First-principles data

We ran HSE06 on Na1 Te1 Tl1 [No. 62] and found that its calculated band gap E_g is 1.1 eV.
We ran r²SCANh on Bi24 Ga7 O48 Sc1 [No. 8] and found that its calculated band gap E_g is 3.5 eV.
When Ag2SnTe2Se [Cmc21] is calculated with HSE06, the calculated band gap E_g is 0.5 eV.
When Zn2InGaO5 [P63/mmc] is calculated with r2SCAN, the calculated band gap E_g is 1.8 eV. In the lab, it shows a band gap of 3.23 eV (powder, optical gap).
We ran HSE06 on Bi1 Br2 Nd1 O2 [No. 99] (remark: 4f levels left out) and found that its calculated band gap E_g is 3.1 eV.
We ran DD-r²SCANH with spin-orbit coupling on O12 Ti3 W2 [No. 60] and found that its calculated band gap E_g is 4.6 eV.
We ran DD-r²SCANH with spin-orbit coupling on Al1 Cu1 S1 Te1 [No. 24] and found that its calculated band gap E_g is 1.9 eV.
When Bi3 Ge1 Pt2 [No. 4] is calculated with r2SCAN, the calculated band gap E_g is 0.0 eV.
We ran r2SCAN on Au1 Ru2 Y3 [No. 123] and found that its calculated band gap E_g is 0.0 eV.
We ran HSE06 on tetragonal barium magnesium disilicate and found that its calculated band gap E_g is 6.3 eV. Experimentally, Ba2MgSi2O7 (phase not stated) has a band gap of 7.44 eV (approximate, host of Eu-doped phosphor, photoluminescence excitation).
When Br1 Dy1 Po1 [No. 59] is calculated with HSE06 (remark: 4f levels left out), the calculated band gap E_g is 1.4 eV.
We ran HSE06 on CuInW2O8 [C2/c] and found that its calculated band gap E_g is 1.7 eV.